Computed values

When Hf3TiSe8 (space group C2/m) is calculated with DFT (LDA), the ΔH<sub>f</sub> is -1.16 eV per atom.
When rock-salt TiC (space group Fm-3m) is calculated with DFT-PBE (remark: doubtful; without LO-TO splitting), the highest Γ-point phonon frequency is 510 cm^-1.
When ordered NiSi<sub>0.125</sub>Ge<sub>0.875</sub> (space group Pm, No. 6) is calculated with DFT-PBEsol, the computed electronic band gap is 0.00 eV.
When ScIn7N8 (space group C2/m) (-2% uniaxial strain along [001]) is calculated with PET-OMat-S (machine-learned potential), the V/N is 12.8 Å³ per atom.
We ran SevenNet-0 (machine-learned potential) on the tantalum carbide TaC (space group P-62m, No. 189) and found that its K<sub>0</sub> is 310 GPa. Measurements on TaC (Fm-3m) find a bulk modulus of 344 GPa (room-temperature experiment of Brown et al. 1966).
We ran AM05 on ordered Hf<sub>0.25</sub>Zr<sub>0.5</sub>Ti<sub>0.25</sub>S<sub>2</sub> (space group Pmm2, No. 25) (remark: doubtful) and found that its electronic density of states near the Fermi level (within about 0.4 eV) is 0.373 states/eV per atom and its near-E<sub>F</sub> spin polarization is 9.65 %.
When ordered Hf<sub>0.5</sub>Zr<sub>0.5</sub>O<sub>2</sub> (space group P-4m2, No. 115) is calculated with MACE-MPA-0 (machine-learned potential), the V/N is 11.5 Å³ per atom.
We ran DFT-PBEsol on B2 AlRu (space group Pm-3m) and found that its electronic density of states near the Fermi level (within about 0.2 eV) is 0.790 states/eV per atom, its average Fermi velocity is 5.593 10⁵ m/s, its ħω_p (directional average) is 7.867 eV and its orientation-averaged ρλ product is 5.531 10⁻¹⁶ Ω m².
We ran DFT-PBE on the sodium cobalt oxide NaCoO<sub>2</sub> (space group P-3m1, No. 164) and found that its ΔH<sub>f</sub> is -1.24 eV per atom.
When the potassium lanthanum platinum antimonide KLaPt<sub>2</sub>Sb<sub>2</sub> (space group Pmm2, No. 25) (biaxially strained by -1.5% in the (001) plane, cell otherwise fixed) is calculated with PET-OMat-S (machine-learned potential), the E<sub>strained</sub> − E<sub>unstrained</sub> is 4.654 meV per atom and the average in-plane stress (tensile positive) is -1.908 GPa.
When ZrZn (space group Pm-3m) is calculated with DFT-PBEsol (remark: without LO-TO splitting), the highest Γ-point phonon frequency is 180 cm^-1.
We ran DFT-PBE on Sb2Se2Te (space group R-3m) (+3% biaxial strain in the (0001) plane) (remark: doubtful: the gap is so narrow that the bands may be crossed or inverted) and found that its computed electronic band gap is 0.08 eV.
We ran DFT-PBEsol on Ge2CO6 (space group C222) (remark: doubtful) and found that its orientationally averaged effective hole mass (harmonic average) is 3.323 m₀.
When Ag<sub>3</sub>Cu<sub>3</sub>Sn<sub>2</sub> intermetallic (space group Pm, No. 6) (+1.5% [010] uniaxial strain) is calculated with RPBE, the V/N is 18.1 Å³ per atom.
We ran DFT-PBEsol on Au and found that its electronic density of states near the Fermi level (within about 0.2 eV) is 0.284 states/eV per atom, its average Fermi velocity is 13.36 10⁵ m/s, its Voigt–Reuss–Hill shear modulus is 23.99 GPa, its Hill-averaged Young's modulus is 68.82 GPa, its C<sub>11</sub> is 193.4 GPa and its C<sub>12</sub> is 166.6 GPa. As measured, it has a shear modulus of 27 GPa (approximate value), a Young's modulus of 81 GPa (hard), a C11 of 186 GPa (single crystal, 298 K, adiabatic) and a C12 of 162 GPa (cubic, 298 K).
When the platinum nickel silicide PtNi<sub>7</sub>Si<sub>8</sub> (space group Cm, No. 8) is calculated with DFT-PBE, the unit cell dimension a is 11.39 Å, the b-axis length is 6.743 Å, the length of lattice vector c is 5.265 Å, the crystal density is 6.819 g cm⁻³, the ⟨d<sub>NN</sub>⟩ is 2.304 Å and the β angle of the conventional unit cell is 90.12 deg.
We ran DFT (LDA) on Mg4ZnO5 (space group I4/m) and found that its electron effective mass is 0.33 m₀.
When NaCl-type CaSe (shear strain of +2.25% between the [001] and [110] directions) is calculated with B3PW91, the computed E<sub>g</sub> (direct) is 4.406 eV. In experiments on unstrained CaSe (Fm-3m), the smallest direct gap is 4.9 eV.
When AlB<sub>2</sub>N<sub>3</sub> (space group Cmc2<sub>1</sub>, No. 36) (biaxially strained by +1.6% in the (010) plane, cell otherwise fixed) is calculated with DFT-PBE (remark: doubtful), the orientationally averaged effective hole mass (harmonic average) is 1.034 m₀.
We ran DFT-PBEsol on the tungsten aluminum sulfide W<sub>4</sub>AlS<sub>8</sub> (space group F-43m, No. 216) and found that its V/N is 17.4 Å³ per atom.
When ordered Mg<sub>0.5</sub>Zn<sub>0.25</sub>Cd<sub>0.25</sub>O (space group P-4m2, No. 115) (+2% [110] uniaxial strain) is calculated with RPBE (remark: doubtful), the orientationally averaged effective hole mass (harmonic average) is 0.718 m₀.
We ran rev-vdW-DF2 on Al<sub>3</sub>B<sub>5</sub>N<sub>8</sub> (space group Pmm2, No. 25) and found that its V/N is 10.8 Å³ per atom.
We ran DFT-HSE06 on Pb2HfTiO6 (space group P4mm) and found that its computed electronic band gap is 3.76 eV.
We ran PET-OMat-S (machine-learned potential) on SiHfO4 (space group P4/nbm) and found that its V/N is 9.8 Å³ per atom. As measured, SiHfO4 (I41/amd) has a volume of 10.73 Å³/atom (diffraction).
When K4SbNbO6 (space group P3) is calculated with DFT-r2SCAN (remark: doubtful), the orientationally averaged effective hole mass (harmonic average) is 5.547 m₀.
When ordered Ta<sub>0.5</sub>Nb<sub>0.5</sub>Co<sub>3</sub> (space group P4/mmm, No. 123) (+1.5% [001] uniaxial strain) is calculated with DFT-PBEsol, the strain averaged over the two transverse directions is -0.466 %.
We ran PBE+D3(BJ) on ordered In<sub>0.25</sub>Ga<sub>0.75</sub>Te<sub>0.25</sub>Se<sub>0.75</sub> (space group P3m1, No. 156) (1.5 GPa) and found that its wavenumber of the lowest-lying optical phonon at the Brillouin zone centre (negative if imaginary) is 22.97 cm^-1.
When Rh<sub>2</sub>CuAl<sub>2</sub> intermetallic (space group P3m1, No. 156) is calculated with DFT-PBEsol, the ΔH<sub>f</sub> is -0.49 eV per atom.
When rhombohedral BaTiO<sub>3</sub> (space group R3m, No. 160) (+1.5% isotropic strain within the (0001) plane) is calculated with GLLB-SC (remark: doubtful: the result may have an error that comes from the set-up or the analysis), the orientationally averaged effective hole mass (harmonic average) is 1.594 m₀.
When a two-dimensional crystal of indium selenide InSe is calculated with PET-MAD-S 1.6 (machine-learned potential) (remark: without LO-TO splitting), the highest Γ-point phonon frequency is 228 cm^-1.
We ran PBE0@PBE on the calcium sulfide CaS<sub>2</sub> (space group I4/mmm, No. 139) and found that its computed electronic band gap is 2.92 eV.
We ran PET-OMat-S (machine-learned potential) on MnAs<sub>2</sub>O<sub>6</sub> (space group P-31m, No. 162) (remark: without LO-TO splitting) and found that its highest Γ-point phonon frequency is 698 cm^-1.